{"compound": "GeSi4Se4S2", "space_group": "I-4m2", "method": "DFT-r2SCAN", "calculated Eg^dir [eV]": 1.67}
{"compound": "LiLaGaNbN4", "space_group": "P31", "method": "DFT-HSE06", "calculated Eg^dir [eV]": 3.75, "calculated SOC-corrected band gap [eV]": 3.49}
{"compound": "CaBe2Sb2", "space_group": "C2/m", "method": "DFT-HSE06", "calculated Eg^dir [eV]": 1.40, "calculated SOC-corrected band gap [eV]": 0.37, "calculated density [g/cc]": 4.56, "energy relative to the most stable decomposition products [meV atom⁻¹]": 44}
{"compound": "BaPdS", "space_group": "P213", "method": "DFT-PBEsol", "calculated Eg^dir [eV]": 1.03}
{"compound": "beta-AgGaO2", "method": "DFT-r2SCAN", "calculated Eg^dir [eV]": 0.81, "experiment": "band gap 2.1 eV (β)"}
{"compound": "MgGe2O5", "space_group": "Pnma", "method": "DFT-r2SCAN", "calculated Eg^dir [eV]": 3.72}
{"compound": "Mg5Ge4Te9", "space_group": "P-3m1", "method": "HSEsol", "calculated Eg^dir [eV]": 1.17, "calculated SOC-corrected band gap [eV]": 0.51, "calculated density [g/cc]": 5.57, "energy relative to the most stable decomposition products [meV atom⁻¹]": 58}
{"compound": "KNbS2", "space_group": "P63/mmc", "method": "DFT-HSE06", "calculated Eg^dir [eV]": 1.65}
{"compound": "Li2AgAuS2", "space_group": "C2/m", "method": "r²SCANh", "calculated Eg^dir [eV]": 2.56, "calculated SOC-corrected band gap [eV]": 2.22, "calculated density [g/cc]": 5.44, "energy relative to the most stable decomposition products [meV atom⁻¹]": 71}
{"compound": "LiGaO2", "space_group": "P212121", "method": "DFT-HSE06", "calculated Eg^dir [eV]": 5.06, "experiment": "LiGaO2 (orthorhombic, Pna21): band gap 5.6 eV"}
{"compound": "In2TiS5", "space_group": "C2/m", "method": "DFT-HSE06", "calculated Eg^dir [eV]": 1.84}
{"compound": "ordered In0.75Ga0.25P", "space_group": "I-42m", "method": "DFT-HSE06", "calculated Eg^dir [eV]": 1.62, "calculated SOC-corrected band gap [eV]": 1.58, "calculated density [g/cc]": 4.61, "energy relative to the most stable decomposition products [meV atom⁻¹]": 12, "experiment": "In0.75Ga0.25P (P63mc): band gap 1.6 eV (nanostructure, 10 K, photoluminescence assigned to band-to-band emission)"}
{"compound": "K2MgSiO4", "space_group": "Pca21", "method": "DFT-HSE06", "calculated Eg^dir [eV]": 5.99}
{"compound": "SiC", "space_group": "P42/mnm", "method": "DFT-HSE06", "calculated Eg^dir [eV]": 3.83, "calculated density [g/cc]": 3.11, "experiment": "SiC (3C, F-43m): smallest direct gap 6.0 eV (298 K); SiC (α, P63mc): density 3.18 g/cm³ (single crystal, whisker)"}
{"compound": "CsAgCdTe2", "space_group": "Pnma", "method": "HSE06+D3", "calculated Eg^dir [eV]": 1.33, "calculated SOC-corrected band gap [eV]": 1.17, "calculated density [g/cc]": 6.45, "energy relative to the most stable decomposition products [meV atom⁻¹]": 33}
{"compound": "MgZnP4", "space_group": "P41", "method": "HSEsol", "calculated Eg^dir [eV]": 2.18, "calculated density [g/cc]": 2.82, "energy relative to the most stable decomposition products [meV atom⁻¹]": 50}
{"compound": "Tl2SiTe3", "space_group": "Pnma", "method": "DFT-HSE06", "calculated Eg^dir [eV]": 0.63}
{"compound": "chalcopyrite ZnGeP2", "space_group": "I-42d", "method": "r²SCANh", "calculated Eg^dir [eV]": 2.08, "calculated SOC-corrected band gap [eV]": 1.91, "calculated density [g/cc]": 4.18, "energy relative to the most stable decomposition products [meV atom⁻¹]": -43, "experiment": "smallest direct gap 2.34 eV (300 K, reflectance spectra), band gap 2.2 eV (chalcopyrite, 298 K), density 4.12 g/cm³ (single crystal)"}
{"compound": "ZnGa2Ge2O8", "space_group": "Cmce", "method": "DFT-HSE06", "calculated Eg^dir [eV]": 3.99}
{"compound": "TlCdAsSe3", "space_group": "Pmn21", "method": "DFT-HSE06", "calculated Eg^dir [eV]": 2.06}
{"compound": "WTe2", "space_group": "R-3m", "method": "DFT-HSE06", "calculated Eg^dir [eV]": 1.41}
{"compound": "CaFeF5", "space_group": "C2/c", "method": "r²SCAN+U", "calculated Eg^dir [eV]": 3.65}
{"compound": "Pb3Ce4Zr3O20", "space_group": "Pmm2", "method": "DFT-HSE06", "calculated Eg^dir [eV]": 2.57, "calculated density [g/cc]": 7.78, "energy relative to the most stable decomposition products [meV atom⁻¹]": 94}
{"compound": "CdZnInOF5", "space_group": "P21/c", "method": "DFT-HSE06", "calculated Eg^dir [eV]": 3.20}
{"compound": "MoBO3", "space_group": "R-3c", "method": "r²SCANh", "calculated Eg^dir [eV]": 3.08, "calculated density [g/cc]": 5.16, "energy relative to the most stable decomposition products [meV atom⁻¹]": -20}
{"compound": "h-MgO", "space_group": "P63/mmc", "method": "DFT-HSE06", "calculated Eg^dir [eV]": 5.05, "calculated density [g/cc]": 3.04, "energy relative to the most stable decomposition products [meV atom⁻¹]": 50, "experiment": "MgO (Fm-3m): band gap 7.8 eV, density 3.58 g/cm³ (Irtran 5)"}
{"compound": "LiMgGeSi2N5", "space_group": "P21", "method": "DFT-r2SCAN", "calculated Eg^dir [eV]": 4.36}
{"compound": "GaSbO4", "space_group": "Cmmm", "method": "DFT-HSE06", "calculated Eg^dir [eV]": 3.16, "calculated SOC-corrected band gap [eV]": 3.16, "calculated density [g/cc]": 6.58, "energy relative to the most stable decomposition products [meV atom⁻¹]": -99, "experiment": "GaSbO4 (tetragonal, P42/mnm): density 6.57 g/cm³ (powder, from lattice parameters, X-ray density)"}
{"compound": "OF", "space_group": "C2", "method": "DFT-HSE06", "calculated Eg^dir [eV]": 5.32}
{"compound": "Na3CrF6", "space_group": "Ia-3", "method": "DFT-HSE06", "calculated Eg^dir [eV]": 5.80, "calculated density [g/cc]": 2.93, "energy relative to the most stable decomposition products [meV atom⁻¹]": 18}
{"compound": "Na2ThBr6", "space_group": "Pnnm", "method": "DFT-HSE06", "calculated Eg^dir [eV]": 5.45}
{"compound": "HgMoTe2", "space_group": "P-6m2", "method": "DFT-HSE06", "calculated Eg^dir [eV]": 1.52}